Simulation summary

[HSE06 hybrid DFT] SnHgTl2Se4 (I-42m, #121), Se-site Te, x_Te = 6.25% (remark: doubtful: the cells may differ in a second way, such as a distortion that only some of them made, so their differences needn't come from the stated change): calculated widest gap near the Fermi level = 1.474 eV, calculated gap between filled and empty levels = 1.474 eV; vs measured: undoped SnHgTl2Se4 (I-42m): band gap = 1.26 eV
[HSE06 hybrid DFT] delafossite CuLaO2, Cu-site P, 1 out of 8: calculated widest gap near the Fermi level = 2.138 eV, calculated gap between filled and empty levels = 2.138 eV
[HSE06 hybrid DFT] SnPb4Te5 (Immm, #71), neutral Cu in an interstitial position, supercell size: 30 atoms: calculated widest gap near the Fermi level = 0.877 eV, calculated gap between filled and empty levels = 0.000 eV; vs measured: Pb0.8Sn0.2Te (alloy, Fm-3m): band gap = 0.21 eV (300 K, p-type, near-surface region, from extrapolation of capacitance curve, electrolyte capacitance-voltage)
[HSEsol] Ba3PAs (Cmmm, #65), As-site Ge (4-fold site), 1 out of 6: calculated widest gap near the Fermi level = 0.495 eV, calculated gap between filled and empty levels = 0.495 eV, net spin moment of the cell = 1 μB, largest spin moment on one atom = 0.524 μB
[DD-PBE0] CaHBr2 (P-1, #2): calculated widest gap near the Fermi level = 8.739 eV, calculated gap between filled and empty levels = 8.739 eV
[DFT-LDA] Sn2Hg2RbCs3 (Pm, #6): calculated widest gap near the Fermi level = 0.337 eV, calculated gap between filled and empty levels = 0.337 eV
[rVV10] GeSb4S7 (P21/m, #11), Ge-site Ag, 1 out of 4: calculated widest gap near the Fermi level = 1.045 eV, calculated gap between filled and empty levels = 0.000 eV
[HISS] GaIn4P3Sb2 (I-4m2, #119), neutral Sb antisite on the P site (next to 4 In), supercell size: 30 atoms: calculated widest gap near the Fermi level = 0.965 eV, calculated gap between filled and empty levels = 0.965 eV